formula & symmetry & case & functional & remark & result & lab value \\
\hline
Cu2CdSiS4 & Pmn2_1 & pressure: 5 GPa & HSE06 & - & cell volume per atom 18 A^3/atom & Cu2CdSiS4 (Pmn21) at ambient pressure: volume 19.24 Å³/atom (diffraction) \\
AgCd2GaO4 & Ama2 & - & PBEsol & - & ΔHf -1.1 eV/atom & - \\
CO2-III & - & pressure: 6 GPa & TASK & - & calculated direct gap Eg,dir 8.946 eV & - \\
Co2O3 & Cmcm & - & LDA & not the ground state & electronic density of states near the Fermi level (within about 0.2 eV) 1.156 states/eV per atom; spin polarization near the Fermi level -34.53 %; largest on-site spin moment 2.452 Bohr magnetons & - \\
PtCu & C2/m & - & r²SCAN & - & density 15.73 g/cm^3; mean NN distance 2.633 Å; unit cell dimension a 9.826 Å; lattice parameter b 2.724 Å; cell parameter along the c axis 4.550 Å; lattice parameter β (conventional cell) 116.3 ° & PtCu (rhombohedral mineral, R-3m): density 15.63 g/cm³ (calculated from X-ray cell) \\
BaGeBr6 & Fm-3m & - & evGW0@r2SCAN & - & calculated VBM–CBM gap 3.6 eV & - \\
Tl8Al & I4/mmm & - & r²SCAN & - & ΔHf 0.1 eV/atom & - \\
TiSn3S6Se2 & C2 & +1.6% (100) biaxial strain & rev-vdW-DF2 & - & calculated direct gap Eg,dir 0.214 eV & - \\
C2H4N2NiSe4 & P2_1/c & - & N12 & doubtful: it includes the strain energy of another functional's geometry & ΔHf 0.0 eV/atom & - \\
1T-SnSe2 & - & - & r2SCAN+rVV10 & - & calculated VBM–CBM gap 0.9 eV & band gap 1.03 eV \\
β-O & - & pressure: 1 GPa & HSE06+D3 & - & largest on-site spin moment 0.831 Bohr magnetons & - \\
Pd2Cu7Sn3 & Imm2 & - & r²SCAN & doubtful & lattice parameter b 11.66 Å & - \\